Simulation summary

Compound & Symmetry & System & Functional & Remark & Result & expt. \\
\hline
ordered Ga$_{0.5}$Al$_{0.5}$N & Pmc2$_1$ & substitutional magnesium on the aluminum site, 1 in every 8 substituted & GGA-PBEsol & doubtful: it includes the strain energy of another functional's geometry & substitution energy E$_{sub}$ 3.3 eV & - \\
As1 Ga3 P2 & P3m1 & (11$\bar{2}$0) surface, film thickness 5.8 Å & GGA-PBEsol & - & E$_{surf}$ 0.8 J m⁻² & - \\
Sr2Bi2O4BrCl & Amm2 & - & GGA-PBE & - & mean atomic volume 22 Å³/atom & - \\
O14 Os3 Sn15 & Cm & - & HSE06@PBE & - & calculated largest gap near E$_F$ 2.390 eV; calculated occupied-unoccupied gap 2.390 eV & - \\
Br1 K1 O3 & R3m & - & GGA-PBE & - & mean atomic volume 19 Å³/atom & volume = 16.95 Å³/atom (diffraction) \\
cuprostibite (dicopper antimonide) & - & (100) surface, film thickness 6.1 Å & revPBE & - & average DOS within approximately ±0.2 eV of the Fermi level 0.626 states/eV per atom & - \\
Hf1 Pd1 Si1 & Pnma & (001) surface, film thickness 7.5 Å & GGA-PBEsol & - & E$_{surf}$ 2.6 J m⁻² & - \\
Al7 As4 Sb3 & R3m & substitutional gallium on the aluminum site (site 6 of 7), 1 in every 21 substituted & HSE06@PBE & - & calculated largest gap near E$_F$ 1.056 eV; calculated occupied-unoccupied gap 1.056 eV & Al7 As4 Sb3 (alloy, F-43m): band gap = 1.64 eV (film, photocurrent spectrum) \\
SnS2 & Pa-3 & (110) surface, 9.0 Å film & PW91 & doubtful: the cells may differ in a second way, such as a distortion that only some of them made, so their differences needn't come from the stated change & calculated band gap E$_g$ 0.0 eV & bulk SnS2 (2H): band gap = 2.18 eV \\
HfTe$_2$ (hafnium ditelluride) & P$\bar{3}$m1 & neutral lithium at an interstitial site, (0001)-oriented, in-plane biaxial strain of +1.2%, supercell size 27 atoms & PBE+D3(BJ) & - & largest displacement magnitude among host-lattice atoms 0.038 Å & - \\
thortveitite-type indium disilicate & - & - & HSE06@PBE & - & calculated band gap E$_g$ 5.0 eV & - \\
monoclinic zirconia & P2$_1$/c & (010) surface, film thickness 7.8 Å & LDA & - & valence band maximum below the vacuum level 4.0 eV & - \\